First-principles data

Compound  Symmetry  Method  Cell volume per atom [Å³ per atom]  measured
MgSc2Se4 spinel  -  r2SCAN meta-GGA  25  -
LaGaSn  Cmcm, orthorhombic  r²SCAN+rVV10  28  -
KGaTe2  I4/mcm, tetragonal  r2SCAN meta-GGA  33  -
BaFe2O4  Cmc21, orthorhombic  r2SCAN meta-GGA  15  volume 15.40 Å³/atom (diffraction)
Na3V3O8  C2/c  r²SCAN+U  12  -
Ba9In4  I4/m, tetragonal  r2SCAN meta-GGA  46  -
AlTe  P63/mmc, hexagonal  HSE06 hybrid DFT  34  -
Y2IrO6  P21/c, monoclinic  r2SCAN meta-GGA  13  -
SnAs2S6  R3  r²SCAN+rVV10  24  -
CaSb2Te4  R-3m  HSE06+D3  31  -
CdZn2Te3  Cc, monoclinic  r²SCAN+rVV10  30  -
Nd2MnPdO6  P21/c, monoclinic  r²SCAN+U  12  -
TmAgTe2  P-421m  r2SCAN meta-GGA  29  -
MnFeSn4  I422, tetragonal  r²SCAN+rVV10  20  -
KV3O7  C2/m, monoclinic  r2SCAN meta-GGA  13  -
Ra2Mn2Bi2O  P63/mmc, hexagonal  r²SCAN+rVV10  30  -
SrLa2WO7  P21/c, monoclinic  HSE06 hybrid DFT  14  -
B2 TiAl  -  r2SCAN meta-GGA  16  -
Li4UO5  I4/m, tetragonal  r2SCAN meta-GGA  10  -
V4CN  C2/m, monoclinic  r2SCAN meta-GGA  11  -
BaZr(PO4)2  P-3m1  r2SCAN meta-GGA  15  -
Au3Al  Pmmn  r2SCAN meta-GGA  17  -
Pr2MgNi2  P4/mbm, tetragonal  r2SCAN meta-GGA  22  -
Sb4Te3S3  R3m  r²SCAN+D4  29  -
ordered Hg0.4Cd0.4Zn0.2Te  C2, monoclinic  r²SCAN+rVV10  33  -
Nb5In  Cmmm  r2SCAN meta-GGA  18  -
ilmenite NaBiO3  R-3, rhombohedral  r²SCANh  14  volume 14.31 Å³/atom (diffraction)
SmPdZn  P-62m, hexagonal  r2SCAN meta-GGA  20  -
tellurantimony (Sb2Te3)  -  optB86b-vdW  33  volume 31.24 Å³/atom (diffraction)
Ge2Te3  C2/c, monoclinic  HSE06 hybrid DFT  39  -
BiNiTe  P213  r²SCAN+rVV10  22  -
VOCl  Pmmn, orthorhombic  r²SCAN+U+rVV10  16  volume 16.44 Å³/atom (diffraction)